crystal & symmetry & case & theory & remark & result & measured \\
\hline
Te$_5$Se$_7$ & P1 & - & PBEsol & - & volume per atom 27.1 Å3/atom & - \\
ordered Sc$_{0.6}$Al$_{0.4}$N & I4/mmm & +1.12% shear strain between [110] and [001] & PBEsol & - & mean nearest-neighbour distance 2.112 Å; shortest N–neighbor distance in the first coordination shell 2.087 Å; distance from nitrogen to the furthest atom in its first coordination sphere 2.314 Å & - \\
GaN & Fmm2 & - & rev-vdW-DF2 & - & volume per atom 13.8 Å3/atom & GaN (P63mc): volume = 11.52 Å³/atom (diffraction) \\
CoMnFeS4 & Imma & - & WC & not the ground state; doubtful: it includes the strain energy of another functional's geometry & formation enthalpy -0.53 eV/atom & - \\
Ni$_2$Co$_3$Fe$_5$ & Cmmm & - & SevenNet-l3i5 (machine-learned potential) & - & compression modulus 233 GPa & - \\
Sb$_2$STe$_2$ & - & free-standing 2D crystal, +1.5% biaxial strain in its plane & HSE06 & - & calculated smallest valence-to-conduction band gap at the same k-point 1.160 eV & - \\
ordered MgS$_{0.75}$Te$_{0.25}$ & P3m1 & - & GW (G0W0@PBE) & - & calculated smallest valence-to-conduction band gap at the same k-point 2.769 eV & - \\
η2-CuAl & - & - & LDA & - & volume per atom 13.2 Å3/atom & volume = 14.03 Å³/atom (diffraction) \\